Calculations on rock-salt SrS (uniaxial [111] strain of -0.8%) with PET-OMAD-S (machine-learned potential) yield a V/N of 27 Å^3/atom. Measurements on unstrained SrS (Fm-3m) find a volume of 27.26 Å³/atom (diffraction).

With r²SCAN, we obtain for Sc2GeS [P63/mmc] a lowest ω$_{opt}$(Γ) (< 0 if imaginary) of 73.88 cm^-1.

Calculations on BaAuZn$_{2}$Si [I4mm] with PET-OMat-S (machine-learned potential) yield a bulk modulus B$_{0}$ of 58 GPa.

With r²SCAN, we obtain for Nb$_{2}$TaMo$_{3}$ [Cmm2] a computed band gap of 0.0 eV.

Calculations on AgF [P63/mmc] (-1.2% biaxial strain in the (0001) plane) with PET-OMat-S (machine-learned potential) yield a V/N of 15 Å^3/atom. Measurements on unstrained AgF (Fm-3m) find a volume of 14.89 Å³/atom (diffraction).

Calculations on pyroxene-type BiGaO$_{3}$ (uniaxial [001] strain of -1.2%) with r²SCAN yield a lowest ω$_{opt}$(Γ) (< 0 if imaginary) of 26.37 cm^-1, a one-third of the trace of the high-frequency dielectric tensor of 4.795 and a mean long-wavelength refractive index of 2.190.

With rVV10, we obtain for NiGe [P4/nmm] ((110) plane strained biaxially by -1.5%) a computed band gap of 0.0 eV.

With PET-OMAD-S (machine-learned potential), we obtain for MoP$_{2}$ [P-6m2] a highest phonon frequency at q = 0 for the cell used in the calculation of 535.6 cm^-1.

Calculations on In$_{2}$Ga$_{4}$PAs$_{5}$ [Pmm2] (uniaxial [001] strain of -3.6%) with evGW0@PBEsol yield a computed direct band gap of 0.905 eV.

Calculations on In$_{4}$NP$_{2}$As [R3m] (under 8 GPa pressure) with r²SCAN yield a computed band gap of 0.0 eV.

Calculations on Sr3VPO8 [R3m] with PET-OMAD-S (machine-learned potential) yield a lowest ω$_{opt}$(Γ) (< 0 if imaginary) of -50.68 cm^-1.

With HSE06, we obtain for Pd3Cu [P63/mmc] a lowest ω$_{opt}$(Γ) (< 0 if imaginary) of 76.19 cm^-1.